Computed values

Task: estimate the GGA-PBEsol result for GdYO3 (P3m1).
Answer: hole conductivity effective mass (directional harmonic mean) 0.962 m_e and largest on-site spin moment 6.774 Bohr magnetons

Q: What does PBEsol+D3(BJ) give for rock-salt KI (under uniaxial strain of -1.5% in the [110] direction)?
A: The E_strain is 0.323 meV atom⁻¹ and the σ_uniaxial (tensile > 0) is -0.165 GPa.

Task: estimate the GGA-PBEsol result for WMoN2 (P63/mmc) ((0001)-plane biaxial strain: +1.6%, cell clamped out of plane).
Answer: ⟨d_NN⟩ 2.179 Å, minimum distance from W to its nearest neighbors 2.214 Å and maximum first-shell W–neighbour separation r_max 2.214 Å

Q: What does vdW-DF give for RhCo (P-6m2) (remark: without LO-TO splitting)?
A: The highest-frequency Γ mode without LO–TO splitting is 233 cm⁻¹.

Task: estimate the r²SCAN result for double perovskite Ba2YbRuO6 (remark: 4f moments left out).
Answer: largest on-site spin moment 2.069 Bohr magnetons
In the lab, it shows an ordered moment of 2.57 μB (for Ru, 10 K, neutron powder diffraction).

Task: estimate the GGA-PBE result for Pt (Fm-3m).
Answer: volume 15.6 Å³/atom
In experiments on it, the volume is 15.08 Å³/atom (diffraction).

Task: estimate the GGA-PBEsol result for InS (I4/mcm) (+0.75% uniaxial strain along [110]).
Answer: E_strain 0.119 meV atom⁻¹ and σ_uniaxial (tensile > 0) 0.254 GPa

Q: What does DFT-LDA give for Ga2PCl (R3m)?
A: The computed direct gap E_g,dir is 1.628 eV.

Q: What does GFN1-xTB (tight binding) give for Sn2GeSi (P3m1)?
A: The C44 is 17.82 GPa, the ν (Hill average) is 0.349, the Vickers hardness H_V from an empirical formula is 3.293 GPa, the longitudinal wave speed c_L in a polycrystal is 4.332 km/s, the isotropic aggregate V_S is 2.084 km/s and the elastic-constant Debye temperature T_D is 229.8 K.

Task: estimate the HSE06@PBE result for BAs (P-6m2).
Answer: computed band-gap energy 0.92 eV
When BAs (zincblende, F-43m) is measured, the band gap is 1.82 eV.

Task: estimate the HSE result for NaAlO2 (Fd-3m).
Answer: computed band-gap energy 2.86 eV

Q: What does HSE06@PBE give for MgZn2Te3 (P3m1)?
A: The computed direct gap E_g,dir is 2.272 eV.

Task: estimate the EAM (force field) result for WMo3 (P4/mmm).
Answer: incompressibility 295 GPa

Task: estimate the r2SCAN+rVV10 result for SnGeO3 (C2/m) (+1.5% equibiaxial strain in (001)).
Answer: electron effective mass 0.35 m_e

Q: What does DFT-LDA give for HfSSe (P3m1) (+0.5% biaxial strain in the (0001) plane)?
A: The E_strain is 0.581 meV atom⁻¹ and the average in-plane stress (σ_xx + σ_yy)/2 (tensile > 0) is 0.834 GPa.

Q: What does GGA-PBEsol give for In2GeHfO7 (Cm)?
A: The electron effective mass is 0.36 m_e.

Task: estimate the r²SCAN result for BaNbPO2 (P4/mmm).
Answer: mass density 5.630 g/cm^3, ⟨d_NN⟩ 2.342 Å, a-axis length 4.187 Å, unit-cell parameter c 4.933 Å and mean bond length between the Nb site and its 4 nearest neighbours 2.094 Å

Task: estimate the HSE06@PBE result for YInN2 (R-3m) (at 4.5 GPa).
Answer: computed band-gap energy 2.99 eV

Task: estimate the PET-OMat-S (machine-learned potential) result for GeHf2N4 (Pm).
Answer: ΔH_f -1.02 eV/atom

Task: estimate the HSE result for a 2D sheet of HfTiSe6.
Answer: computed band-gap energy 0.15 eV

Task: estimate the PBE+D3(BJ) result for WS2 (P63/mmc).
Answer: static relative permittivity 11.6

Task: estimate the EAM (force field) result for CoPtNi2Al4 (I4/mmm) ((001)-plane biaxial strain: -1.5%, cell clamped out of plane).
Answer: E_strain 3.436 meV atom⁻¹ and average in-plane stress (σ_xx + σ_yy)/2 (tensile > 0) -3.009 GPa

Task: estimate the HSE06@PBE result for La3GeN3O2 (Fmm2).
Answer: computed band-gap energy 3.29 eV

Q: What does r²SCAN give for Ga3Al3As5Sb (Cm) (-1% equibiaxial strain in (001))?
A: The hole conductivity effective mass (directional harmonic mean) is 0.201 m_e, the E_strain is 2.528 meV atom⁻¹ and the average in-plane stress (σ_xx + σ_yy)/2 (tensile > 0) is -1.672 GPa.

Q: What does GGA-PBE give for Ge3As4 (Fd-3m)?
A: The DOS near E_F (about ±0.4 eV) is 0.576 states/eV per atom.

Task: estimate the GGA-PBE result for Li2ZrTeO6 (R3) (+0.8% equibiaxial strain in (0001)) (remark: doubtful).
Answer: Δn (n_e − n_o) 0.045

Task: estimate the GFN1-xTB (tight binding) result for WMoS3Se (P3m1) (+2% equibiaxial strain in (0001)).
Answer: volume 18.3 Å³/atom

Task: estimate the HSE06@PBE result for WSSe (P-6m2) (P-6m2 configuration, 0% heteroatomic pairs).
Answer: computed band-gap energy 1.30 eV
In the lab, WSSe (P3m1) shows an optical gap of 1.84 eV (film, 1 layer, photoluminescence band centre).

Task: estimate the GGA-PBEsol result for ZrTiO4 (Cm) (+0.8% uniaxial strain along [010]) (remark: doubtful).
Answer: hole conductivity effective mass (directional harmonic mean) 6.020 m_e

Task: estimate the BLYP result for Ta4CN3 (Cmmm).
Answer: computed band-gap energy 0.00 eV

Q: What does PET-OMat-S (machine-learned potential) give for PdS (P42/mmc) (fixed PtS cell) (remark: without LO-TO splitting)?
A: The highest-frequency Γ mode without LO–TO splitting is 396 cm⁻¹.
In experiments on unstrained PdS (tetragonal PdS, P42/m), the highest zone-centre phonon is 400.1 cm⁻¹ (ceramic, 10 K, Raman scattering).

Q: What does PET-OMat-S+D3(BJ) (machine-learned potential) give for Pd3P2S8 (P-3m1) (-1% equibiaxial strain in (0001))?
A: The E_strain is 0.419 meV atom⁻¹ and the average in-plane stress (σ_xx + σ_yy)/2 (tensile > 0) is -0.325 GPa.